Calculated properties

NiPdGeSi (space group Pm) was studied in DFT (PBEsol), where its density equals 7.939 g/cm³, its average nearest-neighbor distance equals 2.369 Å, its unit cell dimension a equals 5.471 Å, its b-axis lattice constant equals 3.437 Å, its c-axis lattice parameter equals 5.914 Å and its cell angle beta (conventional cell) equals 90.29 °. MoCaTe2Cl (space group I-4m2) was studied in DFT-LDA, where its density equals 5.215 g/cm³, its average nearest-neighbor distance equals 2.617 Å, its unit cell dimension a equals 3.741 Å, its c-axis lattice parameter equals 19.42 Å and its average distance from the Te site to its 2 nearest neighbors equals 2.598 Å. Within DFT (PBEsol), TaAlBa2O6 (space group Fm-3m) is found to have a density of 7.607 g/cm³, an average nearest-neighbor distance of 2.146 Å, a unit cell dimension a of 7.964 Å and an average distance from the Al site to its 6 nearest neighbors of 1.974 Å. Within DFT (r2SCAN), ordered TaMoGe0.5Si3.5 (space group P4mm) is found to have a density of 8.055 g/cm³, an average nearest-neighbor distance of 2.624 Å, a unit cell dimension a of 3.247 Å, a c-axis lattice parameter of 16.09 Å and an average distance from the Ta site to its 10 nearest neighbors of 2.690 Å. Within DFT (PBEsol), Mo (space group Im-3m) is found to have a density of 10.37 g/cm³, an average nearest-neighbor distance of 2.712 Å, a unit cell dimension a of 3.132 Å and an average distance from the Mo site to its 8 nearest neighbors of 2.712 Å. As measured, it has a density of 10.28 g/cm³ (bcc, 293 K) and a = 3.15 Å. RuNiCo2 (space group P4/mmm) was studied in DFT (PBEsol), where its density equals 10.38 g/cm³, its average nearest-neighbor distance equals 2.499 Å, its unit cell dimension a equals 3.556 Å, its c-axis lattice parameter equals 3.514 Å and its average distance from the Co site to its 12 nearest neighbors equals 2.504 Å. Within DFT (PBE), InAlNAs (space group R3m) is found to have a density of 5.336 g/cm³, an average nearest-neighbor distance of 2.158 Å, a unit cell dimension a of 3.082 Å, a c-axis lattice parameter of 26.18 Å and an average distance from the Al site to its 3 nearest neighbors of 1.863 Å. Within DFT (PBEsol), NaVO2 (space group C2/m) is found to have a density of 4.396 g/cm³, an average nearest-neighbor distance of 2.087 Å, a unit cell dimension a of 5.072 Å, a b-axis lattice constant of 2.905 Å, a c-axis lattice parameter of 5.700 Å and a cell angle beta (conventional cell) of 107.6 °. In experiments on it, a = 5.222, b = 2.975, c = 5.649 Å (powder, 20 K, diffraction, on the paper's own axes). Pt6GeSb (space group I4mm) was studied in DFT (PBE), where its density equals 17.11 g/cm³, its average nearest-neighbor distance equals 2.761 Å, its unit cell dimension a equals 3.928 Å, its c-axis lattice parameter equals 17.17 Å and its average distance from the Ge site to its 12 nearest neighbors equals 2.810 Å. Within DFT (PBE), IrHfSi2 (space group Pmma) is found to have a density of 11.04 g/cm³, an average nearest-neighbor distance of 2.560 Å, a unit cell dimension a of 7.445 Å, a b-axis lattice constant of 3.607 Å, a c-axis lattice parameter of 4.783 Å and an average distance from the Ir site to its 6 nearest neighbors of 2.562 Å. Within DFT (PBE), CO2 (space group P3121) is found to have a density of 3.317 g/cm³, an average nearest-neighbor distance of 1.401 Å, a unit cell dimension a of 4.066 Å, a c-axis lattice parameter of 4.615 Å and a minimum distance from C to any other atom of 1.401 Å. In experiments on CO2 (solid, Pa-3), the density is 1557 kg/m³, or 1.557 g/cm³ (198 K). Mg6SSe3Te2 (space group P3m1) was studied in DFT (r2SCAN), where its density equals 3.325 g/cm³, its average nearest-neighbor distance equals 2.579 Å, its unit cell dimension a equals 4.299 Å, its c-axis lattice parameter equals 20.90 Å and its average distance from the Mg site to its 4 nearest neighbors equals 2.631 Å.